HfCo6Si2Ge4 (space group P-6m2) by MACE-MPA-0 (machine-learned potential) -> isotropic shear modulus μ (Hill approximation) 95.72 GPa, E_VRH 244.9 GPa, stiffness matrix element C11 299.7 GPa, stiffness matrix element C12 112.0 GPa, stiffness matrix element C13 103.9 GPa, stiffness matrix element C33 444.9 GPa
fcc ruthenium by EAM (force field) -> isotropic shear modulus μ (Hill approximation) 208.9 GPa, E_VRH 516.4 GPa, ΔE vs. HCP 152.2 meV per atom, ν (Hill average) 0.236, aggregate compressional wave velocity V_P 7.181 km s⁻¹, transverse acoustic velocity v_T in polycrystalline form 4.221 km s⁻¹ [experiment: Ru (P63/mmc): shear modulus = 172 GPa, Young's modulus = 414 GPa (static), longitudinal speed of sound = 6.78 km/s (single crystal, 295 K); Ru (hcp, P63/mmc): Poisson's ratio = 0.25 (298 K, annealed), transverse speed of sound = 3740 m/s]
BaCu3Ga4 (space group P4/mmm) by PET-OMat-S (machine-learned potential) -> isotropic shear modulus μ (Hill approximation) 21.98 GPa, E_VRH 58.32 GPa, stiffness matrix element C11 93.04 GPa, stiffness matrix element C12 28.23 GPa, stiffness matrix element C13 44.64 GPa, stiffness matrix element C33 83.84 GPa
MgZn5O6 (space group Cm) by rigid-ion Morse (force field) -> isotropic shear modulus μ (Hill approximation) 37.52 GPa, E_VRH 103.6 GPa
Si5Ge7 (space group C2) by GFN1-xTB (tight binding) -> isotropic shear modulus μ (Hill approximation) 37.89 GPa, E_VRH 94.26 GPa, ν (Hill average) 0.244, Vickers hardness H_V from an empirical formula 5.721 GPa, aggregate compressional wave velocity V_P 5.165 km s⁻¹, transverse acoustic velocity v_T in polycrystalline form 3.006 km s⁻¹
SnSi5 (space group P3m1), on the lattice of GeSi5 by GFN1-xTB (tight binding) -> isotropic shear modulus μ (Hill approximation) 32.31 GPa, E_VRH 87.54 GPa, stiffness matrix element C11 147.6 GPa, stiffness matrix element C12 79.07 GPa, stiffness matrix element C13 68.73 GPa, stiffness matrix element C33 176.9 GPa
CoLi2Se2 (space group P-4m2) by MACE-MPA-0 (machine-learned potential) (remark: not the ground state) -> isotropic shear modulus μ (Hill approximation) 12.18 GPa, E_VRH 31.92 GPa, stiffness matrix element C11 52.20 GPa, stiffness matrix element C12 14.90 GPa, stiffness matrix element C13 18.36 GPa, stiffness matrix element C33 44.40 GPa
SnSi3 (space group P-4m2) by LAK -> isotropic shear modulus μ (Hill approximation) 56.39 GPa, E_VRH 136.0 GPa, stiffness matrix element C11 159.8 GPa, stiffness matrix element C12 21.99 GPa, stiffness matrix element C13 48.12 GPa
Ti2PtNiSi2 (space group P21/m) by MACE-MPA-0 (machine-learned potential) -> isotropic shear modulus μ (Hill approximation) 90.73 GPa, E_VRH 232.9 GPa
Pb2RbPBr2 (space group P-6m2) by PBEsol -> isotropic shear modulus μ (Hill approximation) 14.33 GPa, E_VRH 37.40 GPa, stiffness matrix element C11 42.47 GPa, stiffness matrix element C12 24.38 GPa, stiffness matrix element C13 23.32 GPa
Nb2AlLuO8 (space group Cm) by MACE-MPA-0 (machine-learned potential) -> isotropic shear modulus μ (Hill approximation) 52.19 GPa, E_VRH 139.9 GPa, ν (Hill average) 0.341, aggregate compressional wave velocity V_P 6.467 km s⁻¹, transverse acoustic velocity v_T in polycrystalline form 3.179 km s⁻¹, Debye temperature Θ_D from the average sound velocity 442.9 K
CuNi2Co (space group P-6m2) by PET-OMat-S (machine-learned potential) -> isotropic shear modulus μ (Hill approximation) 76.85 GPa, E_VRH 202.0 GPa, stiffness matrix element C11 301.9 GPa, stiffness matrix element C12 141.0 GPa, stiffness matrix element C13 103.7 GPa, stiffness matrix element C33 330.9 GPa